First-principles data

CdSnO3 (Pnma) by HSE06@PBE → calculated lowest direct bandgap 2.459 eV [measured: optical gap = 3.0 eV (at an unstated temperature)]
W2S3Se (Cm), at 1 GPa by PBE0@PBE → calculated lowest direct bandgap 2.650 eV
rubidium chloride (RbCl) (Fm-3m), in the unit cell of KCl by DFT (PBE) → calculated lowest direct bandgap 5.233 eV [measured: unstrained RbCl (NaCl type, Fm-3m): band gap = 8.2 eV]
Ta2O5 (Pbam) by DFT (PBE) → calculated lowest direct bandgap 3.060 eV [measured: Ta2O5 (Amm2): band gap = 4.0 eV (powder, diffuse reflectance)]